When B on Si's site in MgZnSi2As4 (I-4) is calculated with r²SCAN, against HSE06's band edges, the donor ionization energy is 1.77 eV, the acceptor level above the VBM is 0.04 eV and the deepest defect transition level, from the nearer of the VBM and CBM is 0.04 eV.
When the (0 1 1) surface of orthorhombic CaIrCu intermetallic (Imma) (slab: large) is calculated with r²SCAN, the energy of adsorption of H2O (r²SCAN meta-GGA) is -0.95 eV, the energy of adsorption of NH3 (r²SCAN meta-GGA) is -0.86 eV and the r2SCAN adsorption energy difference (H2O minus NH3) is -0.090 eV.
When trigonal HfTaN (hafnium tantalum nitride) (P-3m1) is calculated with r²SCAN, the modulus of elasticity in shear is 115 GPa and the Young's modulus is 298 GPa.
We ran r²SCAN+rVV10 on orthorhombic Mg2TaN3 (magnesium tantalum nitride) (Cmc2_1) and found that its depth of the hole polaron level is 0.58 eV and its self-trapping energy of the hole polaron is 0.08 eV.
We ran r²SCAN on hexagonal Sc4TlAl intermetallic (P-6m2) and found that its crystal density is 5.12 g/cc, its E_compound − E_competing phases is 5 meV per atom, its E_coh is 4.00 eV/atom and its N(EF) is 0.75 per eV per atom.
We ran r²SCAN on a dilute Mn solute in MnP-type PdSi (Pnma) and found that its heat of solution of manganese on the palladium sublattice is -0.45 eV, its heat of solution of manganese on the palladium sublattice at the solubility limit is 0.26 eV, its volume change per Mn atom substituting for Pd is -4.1 Å^3 and its binding energy between a vacancy and substitutional manganese on the palladium site is -0.22 eV.
We ran r²SCAN on interstitial F in V2SiO7 (Pa-3) and found that its V(host + one F atom) − V(host) is -5.6 Å^3 and its Δμ_tot of the cell upon incorporation of a single F atom is 1 μB.
When the (221) surface of Ta3Al2N (P4132) is calculated with r²SCAN+rVV10, the surface energy γ is 2.59 J/m2.
When the (1 0 -1) surface of monoclinic Ti3Nb2Mo intermetallic (P2_1/m) is calculated with the study of adsorption in HSE06+D4 (starting from r²SCAN's structures), the energy of adsorption of oxygen from D4-corrected HSE06 is -3.10 eV.
We ran r²SCAN on monoclinic BaGdCl5 (barium gadolinium chloride) (C2/c) and found that its bulk modulus K is 42 GPa.
We ran RPBE on the (1 1 0) surface of cubic W3Mo intermetallic (Fm-3m) (remark: on (110), O next to W, H to Mo and W) and found that its RPBE activation energy for H2O dissociation from the gas phase is 0.18 eV, its RPBE energy barrier for H2O dissociation from the molecularly adsorbed state is 0.53 eV, its H2O dissociation TS energy (RPBE) is 0.18 eV and its RPBE dissociative adsorption energy of H2O (adjacent fragments) is -1.31 eV.
When Hf6Os7Al16 (Fm-3m) is calculated with r²SCAN, the bulk modulus K is 176 GPa.
When monoclinic Bi23TcTe24Se24 (Cm) is calculated with r²SCAN+rVV10, the maximum on-site magnetic moment is 1.86 μB, the saturation magnetic polarisation Js is 0.01 T, the modulus of the electron spin polarization P(EF) is 7 % and the energy change from FM to the most stable non-FM ordering is 8 meV per magnetic atom.
When triclinic Ba2P2TeO9 (P-1) is calculated with r²SCAN, the crystal density is 4.69 g/cc, the E_compound − E_competing phases is -10 meV per atom and the E_coh is 5.37 eV/atom.
When cubic Co4Al3Si (cobalt aluminum silicide) (Im-3m) is calculated with r²SCAN, the charge-current spin polarization Pj (majority spin positive) is 0.00 %, the lowest Drude plasma frequency in any crystal direction is 4.51 eV, the max. eigenvalue of the ωp tensor is 4.51 eV, the resistivity–MFP product is 15.6 10⁻¹⁶ Ω m², the (ρλ)_min (best transport axis) is 15.6 10⁻¹⁶ Ω m² and the ρλ figure of merit along the least favorable axis is 15.6 10⁻¹⁶ Ω m².
We ran r²SCAN on the (1 0 1) surface of orthorhombic ScNiRu intermetallic (Imma) (NSP calculation) and found that its work function Φ is 3.04 eV.
We ran r²SCAN on D022 VPd3 and found that its volume is 14.5 A^3/atom. In experiments on it, the volume is 14.34 Å³/atom (diffraction).
We ran r²SCAN on rhombohedral bismuth arsenide (R3m) and found that its bulk modulus K is 40 GPa.
We ran r²SCAN on monoclinic Au2InGa intermetallic (P2_1/m) and found that its volume is 19.5 A^3/atom.
We ran r²SCAN on the monoclinic Cu2HgSnTe2S2 (1 1 -1) surface (C2) and found that its surface energy γ is 0.35 J/m2.
When hexagonal PrRuSnH2 (praseodymium ruthenium tin hydride) (P6_3/mmc) is calculated with r²SCAN (remark: 4f moments left out), the net magnetization is 0.00 Bohr magnetons per atom.
When triclinic Bi3PtTa12O36 (bismuth platinum tantalum oxide) (P1) is calculated with r²SCAN, the volume is 13.0 A^3/atom.
We ran a search for hops corrected in HSE06 (with a learned potential, which alone relaxed some or all structures) on NiGaCrO4 (P4122) (ion: Cu, by: interstitial, directions: 1) (remark: here with no correction for the supercell's size) and found that its HSE06 migration barrier of interstitial Cu along the lowest-energy path is 0.243 eV.
We ran r²SCAN on the (1 2 1) surface of orthorhombic Fe5Pt6Ga intermetallic (Immm) and found that its surface energy γ is 1.94 J/m2.
We ran r²SCAN+rVV10 on CoHF3 (P21/c) and found that its crystal density is 3.90 g/cc, its E_compound − E_competing phases is 58 meV per atom and its E_coh is 3.97 eV/atom.
We ran HSE on rhombohedral InSnBr3 (indium tin bromide) (R3c) and found that its calculated band gap is 3.24 eV.
When the (1 0 0) surface of orthorhombic Sc3Rh2Ga9 intermetallic (Immm) is calculated with r²SCAN, the work function Φ is 4.41 eV.
We ran r²SCAN on rhombohedral Sn4As3 (tin arsenide) (R-3m) and found that its modulus of elasticity in shear is 34 GPa and its Young's modulus is 84 GPa.
We ran r²SCAN on chalcopyrite zinc silicon phosphide (I-42d) and found that its E_form of the lowest-energy stoichiometric antisite pair is 1.35 eV.
When rhombohedral TbDy3Al8 intermetallic (R3m) is calculated with r²SCAN, the bulk modulus K is 87 GPa.
When Al in an interstitial position in tetragonal GaTi8N4 (gallium titanium nitride) (I4/m) is calculated with r²SCAN (remark: for that concentration alone, with the framework broken), the E_bind (single Al interstitial) is -1.93 eV.
When t-hafnium dioxide is calculated with r²SCAN, the crystal density is 10.50 g/cc, the E_compound − E_competing phases is 48 meV per atom and the E_coh is 7.77 eV/atom. In experiments on HfO2 (phase not stated), the density is 10.108 g/cm³ (X-ray diffraction) and the cohesive energy is 7.815 eV per atom (heats of formation).